Q: What does HSE06+BSE give for Ga2Al3N5 (I4/mmm) (+3.6% shear strain between [110] and [001])?
A: The lowest direct exciton binding energy is 0.275 eV, the lowest optically allowed excitonic transition energy is 3.780 eV and the n(589 nm) with excitonic effects is 2.381.

Task: estimate the rVV10 result for Pt4TeS3 (Pm).
Answer: density of states within about 0.2 eV of the Fermi energy 0.536 states/eV per atom, Voigt–Reuss–Hill shear modulus 14.96 GPa, aggregate Young's modulus Y (VRH) 40.21 GPa and Hill-averaged Poisson ratio 0.344

Task: estimate the TM result for Sc2AsTe (P63/mmc).
Answer: density of states within about 0.2 eV of the Fermi energy 0.511 states/eV per atom

Task: estimate the PET-MAD-S 1.6 (machine-learned potential) result for tetragonal ordered CsCaSb0.5As0.5 (P4mm, no. 99).
Answer: cell volume per atom 40.1 Å3/atom

Task: estimate the HSE06 result for chalcostibite copper antimony disulphide (Pnma, no. 62) (-0.8% isotropic strain within the (001) plane).
Answer: cell volume per atom 20.8 Å3/atom
In the lab, unstrained CuSbS2 (Pnma) shows a volume of 20.70 Å³/atom (diffraction).

Q: What does GGA-PBEsol give for Ge3Si2C (P3m1) (+1% biaxial strain in the (10-10) plane) (remark: without LO-TO splitting)?
A: The ω_max(Γ) is 724 cm-1.

Q: What does HSE06 give for orthorhombic Ge1 Hf1 O8 Sn2 (Cmm2, no. 35) (remark: doubtful: it includes the strain energy of another functional's geometry)?
A: The formation enthalpy is -2.19 eV per atom.

Task: estimate the MS2 result for rhombohedral Co1 H6 La1 (R-3m, no. 166) (-1.5% isotropic strain within the (0001) plane).
Answer: cell volume per atom 8.2 Å3/atom

Task: estimate the MACE-MPA-0 (machine-learned potential) result for trigonal ordered In0.25Al0.75N (P3m1, no. 156).
Answer: cell volume per atom 11.9 Å3/atom

Task: estimate the r²SCAN result for monoclinic Cu2 Se3 Ti1 (C2/m, no. 12).
Answer: volumetric mass density 5.832 g/cm3, mean nearest-neighbour distance 2.403 Å, cell length a 18.72 Å, cell length b 3.759 Å, c 6.691 Å and lattice angle β of the conventional cell 95.11 degrees

Task: estimate the GFN1-xTB (tight binding) result for 10H-SiC (P3m1) (-1% uniaxial strain along [0001]).
Answer: cell volume per atom 11.2 Å3/atom
Experiment gives unstrained SiC (P3m1) a volume of 10.34 Å³/atom (diffraction).

Q: What does r²SCAN give for orthorhombic ordered PbSnSeTe0.5S0.5 (Pmm2, no. 25)?
A: The maximum phonon frequency at Γ (simulation cell) is 193.8 cm-1.

Q: What does r²SCAN give for trigonal Ac1 O6 Sc1 Se1 (P312, no. 149)?
A: The me* is 0.57 m_0.

Q: What does r2SCAN+D3(BJ)-ATM give for monoclinic Mg1 O6 Sr5 (C2/m, no. 12)?
A: The cell volume per atom is 15.8 Å3/atom.

Q: What does SG4 give for tetragonal ordered Cs0.5Rb0.5LiTe (P4mm, no. 99)?
A: The me* is 0.24 m_0.

Task: estimate the GGA-PBEsol result for Ta2Co (I4/mcm) (-3% biaxial strain in the (001) plane, other dimensions held).
Answer: lowest optical phonon frequency at Γ (imaginary shown as negative) 117.7 cm-1